Calculations on Cu3Mn3BiSb2 [P3m1] with DFT (PBEsol) yield an average volume per atom of 18.4 Å^3/atom.

With PET-OMat-S (machine-learned potential), we obtain for V3Co4NiSi4 [Pm] (-1.6% biaxial strain parallel to (001)) an average volume per atom of 11.7 Å^3/atom.

Calculations on Ga2AsBi [P-4m2] (under an applied pressure of 1 GPa) with SCAN (remark: doubtful: the cells may differ in a second way, such as a distortion that only some of them made, so their differences needn't come from the stated change) yield an average volume per atom of 22.0 Å^3/atom.

With MACE-MPA-0 (machine-learned potential), we obtain for Pt7Ni [P2/m] an average volume per atom of 15.2 Å^3/atom.

Calculations on zinc-blende InSb [F-43m] (at 4 GPa) with PET-OMat-S+D3(BJ) (machine-learned potential) yield an average volume per atom of 32.4 Å^3/atom. As measured, InSb (F-43m) at ambient pressure has a volume of 34.12 Å³/atom (diffraction).

With SevenNet-0 (machine-learned potential), we obtain for GdZnTl [P6_3/mmc] an average volume per atom of 24.0 Å^3/atom.

With AM05, we obtain for W3Ag [P2/m] (+1% biaxial strain parallel to (010)) an average volume per atom of 16.1 Å^3/atom.

With DFT (PBE), we obtain for rutile HfO2 [P42/mnm] an average volume per atom of 12.8 Å^3/atom. As measured, HfO2 (P21/c) has a volume of 11.53 Å³/atom (diffraction).

Calculations on cubic CsPbBr3 with DFT (r2SCAN) yield an average volume per atom of 41.8 Å^3/atom. When CsPbBr3 (Pm-3m) is measured, the volume is 40.45 Å³/atom (diffraction).

With PET-OMat-S (machine-learned potential), we obtain for ordered Hf0.5Ti0.5N [Pmmn] an average volume per atom of 10.7 Å^3/atom.

Calculations on K2ZrMoS6 [P4/mmm] (at 6 GPa) with DFT (PBE) yield an average volume per atom of 22.1 Å^3/atom.

With DFT (PBEsol), we obtain for SnSi7C8 [P3m1] (-1% uniaxial strain along [0001]) an average volume per atom of 10.9 Å^3/atom.

Calculations on Mg4Zn3O7 [Imm2] (+3% biaxial strain parallel to (010)) with MACE-MPA-0+D3(BJ) (machine-learned potential) yield an average volume per atom of 10.0 Å^3/atom.

With SevenNet-l3i5 (machine-learned potential), we obtain for TiTaO4 [I4_1md] an average volume per atom of 11.5 Å^3/atom.

With DFT (PBEsol), we obtain for Ru2PtAg [P3m1] (-1.5% biaxial strain parallel to (0001)) an average volume per atom of 14.2 Å^3/atom.

With DFT (PBEsol), we obtain for ordered AlTa0.5Nb0.5O4 [Cm] an average volume per atom of 11.8 Å^3/atom.

With SCAN, we obtain for InBNSb [R3m] an average volume per atom of 17.3 Å^3/atom.

With MACE-MPA-0 (machine-learned potential), we obtain for ZrWAg2S4 [P3m1] (under an applied pressure of 1 GPa) an average volume per atom of 18.9 Å^3/atom.

With SevenNet-l3i5 (machine-learned potential), we obtain for MgZnO2 [Pm] an average volume per atom of 12.3 Å^3/atom.

With DFT (PBEsol), we obtain for Sr2CaMoO6 [Fm-3m] an average volume per atom of 13.8 Å^3/atom. In the lab, Sr2CaMoO6 (P21/c) shows a volume of 13.79 Å³/atom (diffraction).

Calculations on LiCdCoF6 [P-31c] (spins alternating (0001) planes) with DFT (PBE) yield an average volume per atom of 12.5 Å^3/atom.

With MACE-MPA-0 (machine-learned potential), we obtain for Hf2VTiO8 [C222] an average volume per atom of 12.9 Å^3/atom.

Calculations on LiScCo4Se8 [F-43m] with DFT (PBEsol) yield an average volume per atom of 18.9 Å^3/atom.

Calculations on Cd5Se2Te3 [Cm] with Stillinger-Weber (force field) yield an average volume per atom of 31.3 Å^3/atom.